Calculated properties

CoCr$_2$O$_4$ spinel, -2.4% biaxial strain in the (001) plane
functional: MACE-MPA-0 (machine-learned potential)
volume: 10.5 A^3/atom
expt.: unstrained CoCr2O4 (Fd-3m): volume 10.34 Å³/atom (diffraction)

ordered TiSe$_{1.25}$Te$_{0.75}$ (space group Pm)
functional: r2SCAN+D3(BJ)
calculated density: 5.487 g cm⁻³
average nearest-neighbour interatomic distance: 2.615 Å
unit-cell parameter a: 6.198 Å
length of lattice vector b: 3.576 Å
c-axis lattice parameter: 13.24 Å
conventional unit-cell parameter β: 91.52 degrees

AgCuSe (space group P4/nmm)
functional: GGA-PBEsol
remark: doubtful
electronic DOS in a window of about ±0.2 eV centered on the Fermi energy: 0.099 states/eV per atom

CaAl$_2$ZrO$_6$ (space group R32), at 4.5 GPa
functional: GGA-PBE
average electron effective mass: 2.10 m0

WMoS$_2$Te$_2$ (space group Cm), -0.75% biaxial strain in the (100) plane
functional: r²SCAN
average electron effective mass: 0.55 m0

Sr$_3$CdFe$_2$O$_6$ (space group C2/m), +1.6% biaxial strain in the (100) plane
functional: GGA-PBE
largest Sr–ligand distance in the first coordination shell: 2.791 Å
lattice strain perpendicular to the (100) planes: -1.239 %

Fe3Co2Mn (space group P-3m1)
functional: SevenNet-0 (machine-learned potential)
G$_{Hill}$: 57.56 GPa
isotropic Young's modulus in the Voigt–Reuss–Hill (VRH) scheme: 140.6 GPa
C11: 241.4 GPa
C12: 37.56 GPa
C13: -25.64 GPa
C33: 301.6 GPa

HgAg6Cl8 (space group Fm-3m)
functional: HSE06@PBE
computed direct band gap: 2.341 eV

Cs6OI4 (space group R-3c)
functional: GGA-PBE
computed direct band gap: 1.872 eV

ordered Zr$_{0.25}$Ti$_{0.75}$O$_2$ (space group Cm)
functional: LDA
remark: doubtful
directionally averaged hole effective mass (harmonic mean): 4.271 m0

B$_2$NAs (space group P$\bar{4}$m2), +1% biaxial strain in the (110) plane
functional: HSE06
computed direct band gap: 0.891 eV

PtLiAu$_2$ (space group P2/m)
functional: GGA-PBEsol
mean bond length between the Li site and its 12 nearest neighbours: 2.804 Å

HfVS$_4$, freestanding sheet, +4% biaxial strain in its plane
functional: GGA-PBEsol
average nearest-neighbour interatomic distance: 2.433 Å
separation of the outermost nuclei along the surface normal: 2.841 Å
min. S–1NN distance: 2.412 Å
largest S–ligand distance in the first coordination shell: 2.543 Å

Ni$_2$PdIn$_3$ (space group Cmmm), +3% biaxial strain in the (001) plane
functional: r²SCAN
largest Pd–ligand distance in the first coordination shell: 2.787 Å
lattice strain perpendicular to the (001) planes: -1.960 %

ordered W$_{0.5}$Mo$_{0.5}$Al$_5$ (space group P312), +2% biaxial strain in the (10-10) plane, other dimensions held
functional: EAM (force field)
elastic strain energy: 5.875 meV atom⁻¹
half-trace of the in-plane stress tensor (compression negative): 2.567 GPa

BAlN2 (space group P-4m2), -1% biaxial strain in the (001) plane
functional: PBE+D3(BJ)
elastic strain energy: 2.647 meV atom⁻¹
half-trace of the in-plane stress tensor (compression negative): -5.136 GPa